Calculations on Ga2ScAlO6 (gallium scandium aluminum oxide) (space group R3, no. 146) (100% unlike-species pairs, R3 ordering) with r²SCAN yield a theoretical energy band gap of 4.5 eV.

With PBE+U, we obtain for Gd2Au6Tl3 intermetallic (space group R-3c, no. 167) a largest atomic spin magnetic moment of 6.930 Bohr magnetons.

With PBEsol, we obtain for Li5SbO5 (space group C2/m, no. 12) (uniaxially strained by -3% along [001]) a strain energy per atom of 6.089 meV/atom and an axial stress under uniaxial loading (tensile positive) of -6.436 GPa.

Calculations on HfTa2C3 (hafnium tantalum carbide) (space group Immm, no. 71) (+2.25% equibiaxial strain in (001)) with PBEsol yield an average volume per atom of 12 A^3/atom.

With PET-OMat-S (machine-learned potential), we obtain for CaGa2 intermetallic (space group P6/mmm, no. 191) an average volume per atom of 22 A^3/atom.

With rigid-ion Morse (force field), we obtain for LiNbO3-type MgSiO3 a bulk modulus K of 208 GPa. In the lab, MgSiO3 (akimotoite) shows a bulk modulus of 212 GPa (adiabatic).

Calculations on η-AuSn4 (space group Ccce) with PET-OMAD-S (machine-learned potential) yield an average volume per atom of 25 A^3/atom. When AuSn4 (Aea2) is measured, the volume is 24.84 Å³/atom (diffraction).

Calculations on Pb2Si3C3Sn2 (space group P3m1, no. 156) with rev-vdW-DF2 yield a density of 6.870 g/cm^3, a mean nearest-neighbor separation of 2.167 Å, an a of 3.245 Å, a unit-cell parameter c of 20.46 Å and an average distance from the Pb site to the atoms in its nearest-neighbour shell of 3.126 Å.